First-principles data

HfTaSSe3, sheet, +0.8% biaxial strain in its plane / DFT (PBEsol) / average distance from each atom to its closest neighbor 2.540 Å / out-of-plane distance between the outermost atoms 3.241 Å / d_min(S–first shell) 2.463 Å / longest S–neighbour distance in the first coordination sphere 2.514 Å
cubic BaTiO3, +2.25% [110]/[001] shear strain / PBE0 (remark: doubtful: it includes the strain energy of another functional's geometry) / E_strained − E_unstrained 2.845 meV atom⁻¹
ScAgO3 [P63cm], at 8 GPa / DFT (PBE) / relative volume change -4.768 %
ScCl3 [R-3], +4.5% equibiaxial strain in (0001) / PET-OMat-S+D3(BJ) (machine-learned potential) / volume per atom 27.8 Å³ per atom [experimental value: unstrained ScCl3 (R-3): volume 26.11 Å³/atom (293 K, diffraction)]
ThTi2O6 [C2/c], [010] axis strained uniaxially by -1% / r2SCAN meta-GGA / a-axis length 10.84 Å / b lattice parameter 8.508 Å / cell length c 5.219 Å / theoretical density 6.447 g/cm^3 / average distance from each atom to its closest neighbor 1.957 Å / d_min(Ti–first shell) 1.862 Å [experimental value: ThTi2O6 (C2/c): a = 10.799, b = 8.57, c = 5.192 Å (single crystal, single-crystal XRD, on the paper's own axes); unstrained ThTi2O6 (α, C2/c): density 6.462 g/cm³ (synthetic, flux method, X-ray diffraction)]
Al5PAs4 [R3m] / PET-OMat-S (machine-learned potential) / E_f -0.51 eV atom⁻¹
Hf2Zr2SnS10 [P-3m1] / PET-OMAD-S+D3(BJ) (machine-learned potential) / elastic constant C44 18.18 GPa / ν_VRH 0.232
CaTiB4C4 [P4/m] / DFT (PBEsol) / volume per atom 9.1 Å³ per atom
CuAu-ordered InGaSb2 [P-4m2] / revPBE / volume per atom 33.9 Å³ per atom
InGaSe2 [P4/mmm], +4.5% equibiaxial strain in (001) / DFT (PBEsol) / density of states within about 0.2 eV of the Fermi energy 0.396 states/eV per atom / mean in-plane stress σ∥ (positive = tensile) 3.777 GPa
BaNCTeCl [P21/m], +2.4% (100) biaxial strain, out-of-plane dimension fixed / DFT (PBE) / E_strained − E_unstrained 2.981 meV atom⁻¹ / mean in-plane stress σ∥ (positive = tensile) 0.745 GPa
HfTiGe2 [Amm2] / DFT-LDA / a-axis length 7.420 Å / b lattice parameter 3.759 Å / cell length c 4.718 Å / theoretical density 9.378 g/cm^3 / average distance from each atom to its closest neighbor 2.614 Å